First-principles data

formula  symmetry  functional  remark  result  expt.
tetragonal lutetium iridium germanide (LuIr2Ge)  I4_1/amd, No. 141  DFT-PBE  -  total magnetic moment per atom 0.00 μB per atom  -
tetragonal barium gold oxide (BaAu2O4)  I4_1/a, No. 88  DFT-r2SCAN  -  E_f -1.22 eV per atom  -
orthorhombic strontium nickel arsenide (SrNi5As3)  Cmcm, No. 63  DFT-PBE  -  rigidity modulus 49 GPa; Young's modulus (Y) 129 GPa  -
triclinic Na6Cu9(PO4)8  P-1, No. 2  DFT-r2SCAN  -  average volume per atom 11.4 Å³/atom  volume = 11.40 Å³/atom (diffraction)
tetragonal strontium iron oxide (Sr5Fe3O10)  P4/mmm, No. 123  DFT-r2SCAN  -  average volume per atom 13.5 Å³/atom  -
Li3Cu4NiO8  C2/m  DFT-r2SCAN  -  largest atom-resolved magnetic moment 0.68 μB; μ0M 0.18 T; magnitude of the spin polarization at the Fermi level 30 %  -
orthorhombic lutetium cobalt oxide (LuCoO3)  Pnma, No. 62  r²SCAN+U+rVV10  -  density 8.06 g/cm^3; energy relative to the most stable decomposition products 80 meV per atom  -
monoclinic LiOH·H2O  P2, No. 3  r²SCAN+D4  -  average volume per atom 6.7 Å³/atom  LiH3O2 (C2/m): volume = 7.59 Å³/atom (diffraction)
orthorhombic KInSn2 intermetallic  C222_1, No. 20  DFT-r2SCAN  -  total magnetic moment per atom 0.00 μB per atom  -
hexagonal cobalt zirconium germanide (Co2ZrGe)  P6_3/mmc, No. 194  DFT-r2SCAN  -  total magnetic moment per atom 0.00 μB per atom  -
tetradymite-type Bi2Te2Se  R-3m  DFT-HSE06  -  calculated direct band gap 0.76 eV  band gap = 0.3 eV
rhombohedral Cs3Sb2Te3  R3, No. 146  r²SCAN+rVV10  the crystal is unstable  energy released on O2 uptake 5.63 eV per molecule  -